With PET-OMat-S (machine-learned potential), we obtain for rhombohedral TaMoC$_{2}$ (R$\bar{3}$m) (+3.6% (10$\bar{1}$0) biaxial strain, out-of-plane dimension fixed) an E(ε) − E(0) of 58.11 meV atom⁻¹ and a mean in-plane stress σ$_{∥}$ (positive = tensile) of 22.26 GPa.
Calculations on Zr2Fe3Ge (P63/mmc) (+3% uniaxial strain along [0001]) with DFT (PBE) yield a net spin moment of 0.70 μ_B/atom.
With AM05, we obtain for cubic AlAg (Pm$\bar{3}$m) a DOS near E$_{F}$ (about ±0.2 eV) of 0.448 states/eV per atom and a ⟨v$_{F}$⟩ of 8.453 10⁵ m/s.
With r2SCAN meta-GGA, we obtain for InGaS2 (P-6m2) a m$_{h}$* (harmonic average over directions) of 0.406 m0.
With DFT-LDA, we obtain for Cu2InGaS4 (I-4) an atomic volume of 19.1 Å³ per atom.
With r2SCAN meta-GGA, we obtain for hexagonal LaMn$_{2}$Ni$_{3}$ (P6/mmm) a net spin moment of 1.36 μ_B/atom.
Calculations on hexagonal PdGe (P6$_{3}$/mmc) (starting from the wurtzite structure) with DFT (PBEsol) (remark: doubtful: it includes the strain energy of another functional's geometry) yield a relative total energy (Pnma phase taken as zero) of 411.5 meV atom⁻¹.
Calculations on orthorhombic ZrTaTi$_{2}$Si$_{4}$ (Cmmm) with PET-OMAD-S (machine-learned potential) yield a lowest zone-center optical phonon frequency (negative if imaginary) of 61.15 cm-1.
With PBE+D3(BJ), we obtain for rhombohedral Sb$_{2}$Se$_{2}$Te (R$\bar{3}$m) (remark: without LO-TO splitting) a top zone-centre optical mode of 193 cm-1.
Calculations on monoclinic Cu$_{4}$In$_{3}$AlO$_{8}$ (P2/m) (+0.5% uniaxial strain parallel to [001]) with DFT (PBEsol) yield an E(ε) − E(0) of 0.214 meV atom⁻¹ and a uniaxial tensile stress (negative in compression) of 1.194 GPa.
With DFT (PBE), we obtain for a 2D form of Mo$_{2}$SSe$_{3}$ a calculated bandgap energy of 1.58 eV.
Calculations on trigonal InCu$_{2}$ (P$\bar{3}$m1) with DFT (PBE) yield a crystallographic density D$_{x}$ of 8.200 g/cm^3, an average nearest-neighbor distance of 2.626 Å, a lattice parameter a of 2.993 Å, a c of 6.314 Å and a mean distance between the indium site and the 12 closest atoms of 2.910 Å.
With MACE-MPA-0 (machine-learned potential), we obtain for tetragonal KScSn$_{2}$O$_{6}$ (P4/mmm) a lowest zone-center optical phonon frequency (negative if imaginary) of -268.9 cm-1.
Calculations on monoclinic PtNi$_{3}$Pd$_{2}$Si$_{2}$ (Pm) with SevenNet-l3i5 (machine-learned potential) yield a formation enthalpy of -0.51 eV/atom.
With PET-OMat-S (machine-learned potential), we obtain for monoclinic Zr$_{3}$VB$_{4}$ (Pm) a lowest zone-center optical phonon frequency (negative if imaginary) of 170.0 cm-1.
Calculations on rhombohedral Ru$_{6}$GeAs (R$\bar{3}$m) with DFT (PBEsol) yield a DOS near E$_{F}$ (about ±0.2 eV) of 1.155 states/eV per atom.
With DFT (PBE), we obtain for a sheet of VMoS2Se2 a DOS near E$_{F}$ (about ±0.2 eV) of 0.582 states/eV per atom.
With PET-OMAD-S+D3(BJ) (machine-learned potential), we obtain for hexagonal In$_{2}$SeS (P$\bar{6}$m2) (remark: without LO-TO splitting) a top zone-centre optical mode of 283 cm-1.
Calculations on PtPdSi2 (Pmn21) with DFT (PBEsol) yield a DOS near E$_{F}$ (about ±0.2 eV) of 0.231 states/eV per atom.
Experimentally, unstrained SiO2 (P3121) has a volume of 12.58 Å³/atom (diffraction). With DFT (PBE), we obtain for orthorhombic SiO$_{2}$ (Pna2$_{1}$) (-3% isotropic strain within the (001) plane) an atomic volume of 14.6 Å³ per atom.
With DFT (PBEsol), we obtain for V3Al (Pm-3n) (no spin) (remark: doubtful: it includes the strain energy of another functional's geometry) an energy difference E − E$_{FM}$ (reference initialized as FM) of -0.22 meV per V atom.
With RPBE, we obtain for a 2D form of Bi$_{2}$BrICl$_{4}$ (in-plane ε$_{xx}$ = ε$_{yy}$ = +1.5%) (remark: doubtful) an ionization potential of 7.34 eV.
With DFT-LDA, we obtain for 2H-SiC (P63mc) (-0.5% biaxial strain in the (0001) plane) an E(ε) − E(0) of 0.988 meV atom⁻¹ and a mean in-plane stress σ$_{∥}$ (positive = tensile) of -3.169 GPa.
Calculations on a 2D form of NaBiCl$_{4}$ with HSEsol yield an ionization potential of 8.23 eV.